| crystal | space group | functional | remark | result | measured |
|---|---|---|---|---|---|
| Pd₂HfSb | P4/mmm, No. 123 | r²SCAN | - | Fermi-level density of states g(EF) in the presence of SOC 0.28 per eV per atom | - |
| NiScIO₆ | P3̄1c, No. 163 | r²SCAN | - | 2p orbital population per O atom (occupied states) 5.0; mean energy of the filled oxygen 2p states measured from the valence band edge -2.91 eV | - |
| CaMnSe₂ | P3̄m1, No. 164 | r²SCAN | - | largest on-site spin moment (sphere-integrated) 4.47 μB | - |
| RhSbS₃ | P2₁/m, No. 11 | HSE06 | - | calculated band gap 0.64 eV | - |
| Mg2Zn3Ga4 | Fmmm | r²SCAN | - | real dielectric function ε1(633 nm) -42; absorptive part ε2 of the complex permittivity for 633 nm light 26 | - |
| C20H16N14Ni | P-1 | r2SCAN+rVV10 | - | Ni local moment 1.63 μB | - |
| Fr₂CaBr₄ | I4/mmm, No. 139 | r2SCAN+rVV10 | - | calculated minimum direct energy gap 4.80 eV; calculated SOC-corrected band gap 4.60 eV; calculated Eg^dir (with SOC) 4.60 eV | - |
| CaRuAl₁₁ | C2/m, No. 12 | r²SCAN | - | Drude plasma frequency 4.93 eV; √⟨v_F²⟩ 6.37 ×10⁵ m/s; bulk resistivity × electron mean free path 14.2 ×10⁻¹⁶ Ω m²; smallest principal plasma frequency 4.04 eV; maximum plasma frequency 5.66 eV; ρ × λ (best axis) 10.9 ×10⁻¹⁶ Ω m² | - |
| HfZrC | P3m1, No. 156 | r²SCAN | metallic, and in good metals electrons carry most of the heat | electronic contribution to the thermal conductivity at 300 K (Wiedemann–Franz law) 29 W/m·K; B/G ratio 2.31; vl 4.82 km s⁻¹; sound velocity vT (shear mode) 2.53 km s⁻¹; mean acoustic wave velocity 2.83 km s⁻¹; θD 328 K; minimum lattice thermal conductivity 0.83 W/m·K | - |
| SrYAl₄ | F4̄3m, No. 216 | r²SCAN | - | real dielectric function ε1(633 nm) 0.94; absorptive part ε2 of the complex permittivity for 633 nm light 25 | - |
| La₃ScGe₂ | Immm, No. 71 | r²SCAN | - | volume per atom 28.4 A^3/atom | - |
| Y₂VO₄(AsO₄) | I4̄m2, No. 119 | r²SCAN | - | band gap pressure coefficient 9.4 meV/GPa; calculated hydrostatic deformation potential of the gap (dE_g/dlnV) -1.28 eV; calculated change in the smallest direct energy gap per unit volumetric strain -1.28 eV; bulk modulus B 137 GPa | - |
| Rb₃Zn₂VF₉ | P3̄m1, No. 164 | r2SCAN+U | - | mean atoms-in-molecules (AIM) basin volume for Rb 21.7 Å³; mean atoms-in-molecules (AIM) basin volume for Zn 8.5 Å³; mean atoms-in-molecules (AIM) basin volume for V 10.2 Å³; mean atoms-in-molecules (AIM) basin volume for F 13.3 Å³ | - |
| Cs₄La₃CeTe₈ | R3̄m, No. 166 | r2SCAN+rVV10 | - | mean atoms-in-molecules (AIM) basin volume for Cs 41.2 Å³; mean atoms-in-molecules (AIM) basin volume for La 24.1 Å³; mean atoms-in-molecules (AIM) basin volume for Ce 23.4 Å³; mean atoms-in-molecules (AIM) basin volume for Te 52.6 Å³ | - |
| MgAgP | F4̄3m, No. 216 | r²SCAN | - | electron effective mass 0.08 mₑ | - |
| RbCdVBr₆ | C2, No. 5 | HSE06 | - | calculated band gap 2.75 eV | - |
| Y5Sc3 | Cmmm | r²SCAN | - | 4d-projected local density of states at the Fermi level per eV per yttrium atom 1.21; 3d-projected local density of states at the Fermi level per eV per scandium atom 0.90 | - |
| C2H10N2O8P2Zn2 | C2/c | HSE06 | - | calculated band gap 6.32 eV | - |
| Rb₂Li₂SnO₄ | C2/m, No. 12 | r²SCAN | - | energy above the ground-state hull 18 meV/atom; energy of cohesion 3.97 eV atom⁻¹; crystallographic density Dx 4.99 g/cc; formation energy E_f calculated with spin–orbit coupling (SOC) -1.827 eV atom⁻¹ | - |
| Mg₆Pt₅Cu | P2/m, No. 10 | r²SCAN | - | unscreened free-electron (Drude) plasma energy 6.01 eV; minimum unscreened ħω_p over polarizations 5.15 eV; lowest plasmon frequency 15.73 eV; plasmonic quality factor −ε1/ε2 at 633 nm 0.68; percentage of solar radiation absorbed by an opaque slab 29 %; VLT (10 nm film) 27 % | - |
| clinopyroxene NaGe₂VO₆ | - | r2SCAN+U | - | AFM–PM transition temperature TN 13 K; mean-field ordering temperature 22 K; Weiss temperature θW -16 K; spin-wave bandwidth 6.5 meV; fastest spin-wave speed 2.0 km s⁻¹ | Néel temperature = 18 K (from the magnetic susceptibility, on a powder), Curie-Weiss temperature = -39 K (give or take 5, from the magnetic susceptibility, on a powder) |
| Cu₄Au₄In | I4/m, No. 87 | r²SCAN | - | elastic constant C16 8.4 GPa | - |
| Hf3Ti2Ge3 | P63/mcm | r²SCAN | - | magnitude of the Ti quadrupole coupling constant 6.36 MHz; highest Ti NQR frequency 1.36 MHz; germanium electric field gradient (Vzz) 7.40 ×10²¹ V/m²; EFG asymmetry parameter η at the Ge site 0.20; magnitude of the Ge quadrupole coupling constant 35.1 MHz; highest Ge NQR frequency 5.82 MHz | - |
| TaCuSi₂ | P4/nmm, No. 129 | r²SCAN | metallic, and in good metals electrons carry most of the heat | B/G ratio 1.62; vl 6.06 km s⁻¹; sound velocity vT (shear mode) 3.52 km s⁻¹; mean acoustic wave velocity 3.91 km s⁻¹; θD 485 K; minimum lattice thermal conductivity 1.3 W/m·K | - |